DFT results

Cs$_2$KNaOI$_2$ in Immm, -1.2% biaxial strain in the (001) plane / DFT (PBEsol) / calculated band gap 1.68 eV
HfZrCSi in Pmn2$_1$ / HSE12s / calculated band gap 0.00 eV
LaAuZnP$_2$ in P3m1 / HSE06 hybrid DFT / calculated band gap 0.43 eV
Be2ZnHgS4 in P-42m, -0.5% biaxial strain in the (001) plane / DFT (PBEsol) / calculated band gap 1.87 eV
Cd$_2$Be$_4$SOTe$_4$ in C2 / HSE06 hybrid DFT / calculated band gap 1.59 eV
Mg3ZnO4 in P4/mmm, -4.5% uniaxial strain along [100], other dimensions held / r²SCAN+D4 / calculated band gap 3.48 eV
BaLuO$_6$Br in P312 / HSE06 hybrid DFT / calculated band gap 2.94 eV
ZrTe3 in P21/m / HISS / calculated band gap 0.00 eV; vs experiment: band gap = 0 eV (monoclinic, a metal, no gap)
CsNa$_2$BiBr$_6$ in R3, -2.4% biaxial strain in the (0001) plane / HSE06 hybrid DFT / calculated band gap 4.48 eV
YB2C2 in I4/mcm, on the lattice of CaB2C2 / HSE06 hybrid DFT / calculated band gap 0.00 eV; vs experiment: unstrained YB2C2 (phase not stated): band gap = 0 eV (a metal, no gap)
InAlAsP in P222$_1$ / DFT (PBEsol) / calculated band gap 1.09 eV
Ta$_4$CN$_3$ in Pmm2 / HSE06 hybrid DFT / calculated band gap 0.00 eV
CdHgS$_2$ in P3m1, +2.4% biaxial strain in the (0001) plane / HSE06@PBE / calculated band gap 1.11 eV
Hg$_2$Mg$_2$S$_3$Se in Pmm2 / GW (G₀W₀@r²SCAN) / calculated band gap 1.95 eV
LuCu$_4$In in F-43m, +3.6% biaxial strain in the (001) plane / HSE06 hybrid DFT / calculated band gap 0.00 eV
B3 beryllium selenide / HSE06 hybrid DFT / calculated band gap 3.52 eV; vs experiment: band gap = 4.0 eV
KSrBiI$_6$ in P312, on the lattice of KCaBiI6 / HSE06 hybrid DFT / calculated band gap 3.68 eV
KCdBiCl$_6$ in P312 / r²SCAN+SOC / calculated band gap 3.27 eV
MgBePN$_3$ in Cm / TASK / calculated band gap 5.35 eV
Fe$_5$Co$_3$ in R32 / r²SCAN+rVV10 / calculated band gap 0.00 eV
Na$_2$LaTlI$_6$ in R3, at 3 GPa / vdW-DF / calculated band gap 2.49 eV
CdZnSSe in Pmn21 / DD-PBE0 / calculated band gap 2.39 eV; vs experiment: Cd0.5Zn0.5S0.5Se0.5 (wurtzite, P63mc): band gap = 2.45 eV (film, 300 K, optical transmission)
MgScPt in Cmcm, -3% biaxial strain in the (001) plane / MN12-SX / calculated band gap 0.00 eV
PdPbF$_6$ in R-3, +2% biaxial strain in the (0001) plane, other dimensions held / SG4 / calculated band gap 1.62 eV